DFT results

[MS2] SrSn2Se4 in Fdd2 (remark: it relaxed far from the starting structure): unit-cell parameter a = 21.160 angstrom, cell length b = 21.311 angstrom, c = 15.006 angstrom [expt.: a = 21.892, b = 21.893, c = 13.547 Å (293 K, diffraction, on the paper's own axes)]
[vdW-DF3-opt2] ErCl3 in C2/m: V/N = 29 Å^3/atom